hybrid DFT (HSE06) predicts that ZnSc2SnO6 in R3 (lattice fixed to that of ZnIn2SnO6) has a theoretical Eg (direct) of 4.663 eV and an optical transition energy (median) of 9.968 eV. hybrid DFT (HSE06) gives Ag3AuCd2O8 in P-1 a theoretical Eg (direct) of 2.136 eV. revTPSS gives Sc2CdGeO5 in P3m1 (on the lattice of Sc2ZnGeO5) a theoretical Eg (direct) of 2.090 eV. DSH gives octafluoronaphthalene (C10F8) (under an applied pressure of 1.5 GPa) a theoretical Eg (direct) of 5.765 eV. r2SCAN+D3(BJ) predicts that Ga2STe2 in C2/m ([001], [010] shear strain component = +1.2%) has a theoretical Eg (direct) of 1.175 eV. MGGAC predicts that Sc2STe2 in R-3m has a theoretical Eg (direct) of 1.305 eV. HSE06+D3 gives HfSnPtSe6 in R3 a theoretical Eg (direct) of 1.986 eV. hybrid DFT (HSE06) predicts that AgIn3P2Se2 in P-4m2 has a theoretical Eg (direct) of 0.933 eV. hybrid DFT (HSE06) gives Pb3STeSe in C2/m a theoretical Eg (direct) of 0.876 eV. DD-PBE0 predicts that C6N4 in P-43m has a theoretical Eg (direct) of 5.665 eV. DFT (PBEsol) predicts that ordered Ge1.5Si1.5N4 in R3 has a theoretical Eg (direct) of 3.109 eV. DD-r2SCANH gives Be2CuAlTe4 in I-42m a theoretical Eg (direct) of 2.636 eV. GW (G0W0 from PBE) gives AgNCO in P21/m (at 4.5 GPa) a theoretical Eg (direct) of 4.818 eV. CAM-B3LYP predicts that IF5 in Cmc2_1 (under an applied pressure of 2 GPa) has a theoretical Eg (direct) of 9.444 eV. CAM-B3LYP predicts that tetragonal CaTiO3 in I4/mcm (-1.5% [110] uniaxial strain) has a theoretical Eg (direct) of 6.906 eV. Measurements on unstrained CaTiO3 (orthorhombic perovskite, Pnma) find a smallest direct gap of 3.5 eV (Gamma-Gamma, approximate). DD-PBE0 gives BaMoO4 in I4_1/amd a theoretical Eg (direct) of 6.973 eV. In experiments on BaMoO4 (scheelite, I41/a), the optical gap is 4.5 eV (powder, ball-milled 5 h at 500 rpm, crystallite size 24 nm, UV-Vis absorption). PBEsol0 predicts that KLuO2 in P6_3/mmc (under an applied pressure of 20 GPa) has a theoretical Eg (direct) of 6.578 eV. rev-vdW-DF2 gives MoO3 in Cmcm (+1% [010] uniaxial strain) (remark: doubtful: the gap is so narrow that the bands may be crossed or inverted) a theoretical Eg (direct) of 0.902 eV. Experimentally, MoO3 (orthorhombic alpha-MoO3, Pnma) has a smallest direct gap of 3.2 eV (nanostructure, diffuse reflectance spectroscopy). M06-HF predicts that α-BaCu2Se2 has a theoretical Eg (direct) of 6.889 eV. Measurements on BaCu2Se2 (Pnma) find a band gap of 1.63 eV (diffuse reflectance). DFT (LDA) gives C30H32N2O2 in P-1 (at 1 GPa) a theoretical Eg (direct) of 0.805 eV. hybrid DFT (HSE06) gives CaInCuS3 in Cmcm a theoretical Eg (direct) of 1.825 eV. hybrid DFT (HSE06) gives Sr4Zr4O11 in Amm2 a theoretical Eg (direct) of 1.228 eV and an optical transition energy (median) of 7.347 eV. TASK predicts that C7H5Sb in Pc has a theoretical Eg (direct) of 2.594 eV. DFT (LDA) gives Na4CuBr5 in R3m a theoretical Eg (direct) of 1.354 eV.